DFT results

At the r2SCAN+rVV10 level, orthorhombic LiSi₂N₃ (space group #36) shows a ΔHf of -1.37 eV atom⁻¹.
According to r2SCAN+rVV10, the orthorhombic CuPS(0 1 0) surface (space group #62) has an E_vac − EF of 5.30 eV.
At the r2SCANh level, monoclinic Sn₂(PO₄)₂(SO₄) (space group #9) shows an ε∞ of 2.53, a minimum optical phonon frequency at q = 0 of -51 cm^-1 and a highest zone-centre phonon wavenumber with the longitudinal-optical (LO) correction of 1308 cm^-1.
According to r²SCAN, CuPt-ordered InGaP₂ has a largest eigenvalue of κ_lat (r2SCAN, phonon BTE, T = 300 K) of 45.66 W m⁻¹ K⁻¹ and a κL(isotopically pure)/κL(natural) − 1 (r2SCAN, 300 K) of 2.66 %.
According to r²SCAN, orthorhombic Ti₃SnO₈ (space group #71) has a density ρ of 4.98 g cm⁻³, an energy relative to the most stable decomposition products of 37 meV/atom and a cohesive energy of 6.26 eV atom⁻¹.
According to r2SCAN+D3, SbSiTe3 (space group R-3) has a calculated direct band gap of 0.74 eV. In experiments on it, the band gap is 0.6 eV (powder, optical absorption edge).
At the r²SCAN level, the orthorhombic Nb₃C₂(0 1 0) surface (space group #70) shows a surface energy of 2.18 J m-2.
According to r²SCAN, SmPtGe (space group Pnma) has a bulk modulus K of 123 GPa.
At the r2SCAN+rVV10 level, triclinic K₄Pd(PO₄)₂ (space group #2) shows an atomic volume of 14.5 Å³/atom.
According to r2SCAN+rVV10, hexagonal NaPt₂Se₃ (space group #186) has a density ρ of 8.10 g cm⁻³, an energy relative to the most stable decomposition products of -14 meV/atom and a cohesive energy of 4.20 eV atom⁻¹.
At the r²SCAN level, Ti6Sn2O (space group I4/mmm) shows a density ρ of 6.22 g cm⁻³, an energy relative to the most stable decomposition products of 55 meV/atom, a cohesive energy of 5.05 eV atom⁻¹ and a DOS at EF of 0.52 per eV per atom.
According to r²SCAN, Te2O5 (space group P21) has a r2SCAN-calculated ε_inf of 4.32.